First-principles data

With r2SCAN+SOC, we obtain for NbWCu2Al4 (C2) (remark: doubtful: it includes the strain energy of another functional's geometry) a ΔE_f of -0.11 eV per atom.
Calculations on Cd₄Sn₃S₇ (Imm2, orthorhombic) with GAM yield a N(E) within ~0.4 eV of E_F of 0.080 states/eV per atom.
With revM11, we obtain for C₁₀H₆F₆N₂O₂ (P1̄, triclinic) (at a pressure of 4 GPa) a theoretical electronic band gap of 8.91 eV.
Calculations on CuAgIrBr6 (R3) with r2SCAN+D3(BJ)-ATM yield a theoretical electronic band gap of 0.00 eV.
With HSE06, we obtain for MgPb₂ZnTe₄ (I4̄, tetragonal) a ΔE_f of -0.50 eV per atom.
Calculations on C₄H₇I₂NTe₂ (Cc, monoclinic) with r²SCAN yield a hole effective mass (harmonic mean over directions) of 3.046 mₑ, a modulus of rigidity (Hill average) of 4.16 GPa, a VRH-averaged elastic modulus E of 10.63 GPa, a Hill-averaged Poisson ratio of 0.278 and a polycrystalline longitudinal elastic wave velocity v_l of 1.994 km/s.
With HSE06, we obtain for Fe₆GaTl (P4/mmm, tetragonal) (remark: doubtful: it relaxed to a cell whose proportions differ from the given one's by over 8%) a bulk modulus B_0 of 112 GPa.
Calculations on TiAl₇ (Fm3̄m, cubic) (+2% biaxial strain in (001), no Poisson relaxation) with r²SCAN yield a N(E) within ~0.2 eV of E_F of 0.621 states/eV per atom, a strain-induced change in total energy of 8.677 meV per atom and a ⟨σ_∥⟩ (tension positive) of 4.208 GPa.
With r2SCAN+rVV10, we obtain for Ba₂Ti₁₃O₂₂ (Cmce, orthorhombic) a ΔE_f of -3.31 eV per atom.
Calculations on LiNbIrAl (P4̄2m, tetragonal) with HSE06 yield a N(E) within ~0.4 eV of E_F of 0.129 states/eV per atom.
Calculations on Ti₃Pd₂PtGe₂Si (Amm2, orthorhombic) with HSE06 (remark: doubtful: it includes the strain energy of another functional's geometry) yield a ΔE_f of -0.88 eV per atom.
Calculations on Sr3RuFe2O9 (P4/mmm) with r²SCAN yield an atomic volume of 11.7 Å3/atom.
Calculations on Hf₂CrSi₂ (C2/m, monoclinic) (FM) with MS1 (remark: doubtful: it includes the strain energy of another functional's geometry) yield a ΔE_f of -0.51 eV per atom.
Calculations on B-Ta₂O₅ (C2/c, monoclinic) with r2SCAN0 yield a theoretical E_g (direct) of 5.937 eV. In the lab, Ta2O5 (Amm2) shows a band gap of 4.0 eV (powder, diffuse reflectance).
Calculations on LaSc6AlN8 (C2/m) with r²SCAN yield a mean distance d_avg of the 6 nearest atoms from the Al site of 2.197 Å.
Calculations on K₄InBrCl₄ (Cm, monoclinic) (-2.4% biaxial strain parallel to (001)) with r²SCAN yield a cell parameter a of 13.90 Å, a cell parameter along the b axis of 6.221 Å, a c-axis lattice parameter of 9.936 Å, a density ρ of 2.607 g/cm3, a ⟨d_NN⟩ of 3.111 Å and a shortest center-to-vertex distance in the In coordination polyhedron of 3.111 Å.
With r2SCAN+rVV10, we obtain for MgCd₂Cl₆ (C2/m, monoclinic) a ΔE_f of -1.69 eV per atom.
With PBEsol, we obtain for a sheet of CdSnSeTe (+2% biaxial strain in its plane) a lowest optical phonon frequency at Γ (imaginary shown as negative) of 17.60 cm⁻¹.
Calculations on SrGe₂Te₃ (P3̄m1, trigonal) with HSE06 yield a bulk modulus B_0 of 45 GPa.
Calculations on Mg₄Pd₃In (P4/mmm, tetragonal) (under uniaxial strain of +2.4% in the [001] direction) with r²SCAN yield a cell parameter a of 4.434 Å, a c-axis lattice parameter of 6.962 Å, a density ρ of 6.446 g/cm3, a ⟨d_NN⟩ of 2.774 Å, a shortest center-to-vertex distance in the Mg coordination polyhedron of 2.726 Å and a maximum first-shell bond length around magnesium of 3.173 Å.
With PBEsol+DMFT, we obtain for Ni2PtAl3 (P3m1) (-0.5% biaxial strain in the (10-10) plane) a max. long-lived d moment (PM state) of 0.092 μ_B, a maximum instantaneous local moment of a d shell of 0.980 μ_B and a quasiparticle mass renormalization of 1.206.
With PBEsol, we obtain for Y₂ScNi₉ (R3̄m, rhombohedral) (at a pressure of 4.5 GPa) a net spin moment of 0.02 μB/atom.
With SevenNet-0 (machine-learned potential), we obtain for SrAg₂S₂ (I4₁/amd, tetragonal) (under uniaxial strain of -0.75% in the [100] direction) a strain-induced change in total energy of 0.172 meV per atom and a longitudinal stress in uniaxial tension (+) or compression (−) of -0.304 GPa.
Calculations on Ba2CoZnO2S2 (P3m1) with PBEsol (remark: doubtful: the gap is so narrow that the bands may be inverted) yield an effective mass of electrons of 5.82 mₑ.